Calculated properties

Ta3In [P4/mmm], +1.6% uniaxial strain along [001] by DFT (r2SCAN) -> V/N 18.8 Å^3/atom
K2Li2SnTe4 [No. 42], +2.4% (001) biaxial strain by DFT (PBEsol) -> V/N 31.9 Å^3/atom
Ga2NAs [P-4m2] by DFT (r2SCAN) -> V/N 16.5 Å^3/atom
Ga2NP [No. 31] by DFT (r2SCAN) -> V/N 15.4 Å^3/atom
ordered PbHf0.5Ti0.5O3 [No. 44], P = 12 GPa by MS0 -> V/N 13.0 Å^3/atom
LaAgO3 [R-3c] by AM05 -> V/N 13.2 Å^3/atom
ordered Mg0.25Hg0.25Zn0.5Se [No. 160] by DFT (r2SCAN) -> V/N 25.2 Å^3/atom
BaZnO2 [P3121] by rigid-ion Morse (force field) -> V/N 17.1 Å^3/atom; vs experimental value: volume 16.84 Å³/atom (diffraction)
zinc blende MgS by DFT (r2SCAN) -> V/N 22.7 Å^3/atom; vs experimental value: MgS (Fm-3m): volume 17.61 Å³/atom (diffraction)
CaGeO3 perovskite [No. 62], -1.5% (100) biaxial strain by rigid-ion Morse (force field) -> V/N 10.3 Å^3/atom; vs experimental value: unstrained CaGeO3 (Pnma): volume 10.32 Å³/atom (diffraction)
ordered Ba0.5Sr0.5Ag2GeSi [No. 38] by r2SCAN+rVV10 -> V/N 21.3 Å^3/atom
Sc2Rh4CuPtB2 [No. 139] by hybrid DFT (HSE06) -> V/N 13.6 Å^3/atom